DFT results

According to PBEsol, CoNiSi2Zr (F222) has an atomic volume of 13.3 Å³/atom. According to r2SCAN+D3(BJ), Pd3S8V2 (P-3m1) has an atomic volume of 22.1 Å³/atom. According to HSE06, Au3Cu3Ga2 (Pmmm) (remark: doubtful: it relaxed to a cell whose proportions differ from the given one's by over 8%) has an atomic volume of 14.9 Å³/atom. Experimentally, MnV (Pm-3m) has a volume of 12.19 Å³/atom (diffraction). According to SCAN, MnV (Pm-3m) has an atomic volume of 11.6 Å³/atom. At the HSE06 level, CdMgTe6Zn4 (P3m1) shows an atomic volume of 30.8 Å³/atom. At the HISS level, AgCu3 (I4/mmm) shows an atomic volume of 13.5 Å³/atom. According to HSE06, Cu4IrNb (F-43m) has an atomic volume of 12.7 Å³/atom. At the rVV10 level, C10H6Al2F4N4 (C2/m) shows an atomic volume of 11.7 Å³/atom. According to vdW-DF-C09, ZnHgSSe (P3m1) (-4.5% biaxial strain in the (10-10) plane) has an atomic volume of 22.9 Å³/atom. At the PBEsol level, AuCuInPd (Pmmm) shows an atomic volume of 15.7 Å³/atom. At the r2SCAN level, AgI3 (R-3m) (at 1.5 GPa) shows an atomic volume of 37.1 Å³/atom. According to EAM (force field), Co2TiCu2 (R-3m) has an atomic volume of 12.9 Å³/atom.